Calculated properties

formula, symmetry, functional, calculated minimum direct energy gap [eV], measured
MgZn₂O₃, "I4̄m2, tetragonal", M06-SX, 3.456, "MgZn2O3 (alloy, P63mc): band gap = 3.99 eV (film, optical transmission)"